Simulation summary

Calculations on Ag₂InSbSe₄ (Fmmm, orthorhombic) with r2SCAN yield a ρ of 6.916 g/cc and a mean nearest-neighbour (NN) spacing of 2.807 Å.

With rev-vdW-DF2, we obtain for HgN₆ (P2₁/c, monoclinic) an atomic volume of 16 Å^3/atom.

With DD-r2SCANH, we obtain for C₂₆H₁₂S₈ (P1̄, triclinic) a calculated minimum direct energy gap of 2.755 eV.

With PBEsol, we obtain for RuCuAl₄ (P4/mmm, tetragonal) (+0.75% biaxial strain parallel to (001)) a calculated band gap of 0.0 eV.

With rigid-ion Morse (force field), we obtain for wadsleyite-type Zn₂SiO₄ (-3% biaxial strain parallel to (001)) an energy difference ΔE with respect to the unstrained lattice of 19.35 meV/atom and a mean in-plane stress (negative in compression) of -11.42 GPa.

With HSE06, we obtain for TaAs (I4₁md, tetragonal) (uniaxially strained by +1% along [100]) an energy difference ΔE with respect to the unstrained lattice of 1.191 meV/atom and a uniaxial tensile stress (negative in compression) of 2.154 GPa.

With PBE0, we obtain for InAl₅As₄P₂ (P3m1, trigonal) a calculated band gap of 2.9 eV.

With r2SCAN, we obtain for Zr₄MoGe₃ (I4/mcm, tetragonal) an elastic tensor component C33 of 269.7 GPa, an elastic tensor component C44 of 47.32 GPa, a Poisson's ratio (Hill) of 0.287, a longitudinal wave velocity of the polycrystalline aggregate of 5.674 km/s, an isotropic aggregate VS of 3.099 km/s and a Debye temperature from elastic constants of 389.2 K.

Calculations on VNi (Pmma, orthorhombic) with MS-B86bl yield a DOS near EF (about ±0.4 eV) of 0.926 states/eV per atom.

Calculations on CaFeAs₂O₆ (R3, rhombohedral) with r2SCAN yield a ρ of 3.940 g/cc, a mean nearest-neighbour (NN) spacing of 1.852 Å, a lattice constant a of 5.595 Å, a cell parameter along the c axis of 15.94 Å and a mean bond length between the As site and its 6 nearest neighbours of 2.283 Å.

Calculations on CS₂ (Cmce, orthorhombic) (at 0.5 GPa) with HSE06+D3 yield a calculated band gap of 4.0 eV.

Calculations on BN (P4₂/mnm, tetragonal) with rMGGAC yield a calculated minimum direct energy gap of 6.812 eV. As measured, BN (hexagonal (h-BN), P63/mmc) has a smallest direct gap of 6.4 eV (film, 300 K, photocurrent spectroscopy).

Calculations on thiourea (CH4N2S) (Pnma) with PET-OMAD-S+D3(BJ) (machine-learned potential) yield an atomic volume of 10 Å^3/atom. As measured, it has a volume of 11.27 Å³/atom (diffraction).

Calculations on Y₂Pt₅P₂ (P4/mmm, tetragonal) with LDA (remark: doubtful: it includes the strain energy of another functional's geometry) yield an E_form of -1.0 eV atom⁻¹.

Calculations on Sr₄In₅La (P4/mmm, tetragonal) with r2SCAN yield a calculated band gap of 0.0 eV.

Calculations on TaNb2Cr2N5 (Imm2) (at 15 GPa) with PBEsol yield a magnetic moment of 0.4 Bohr magnetons per atom.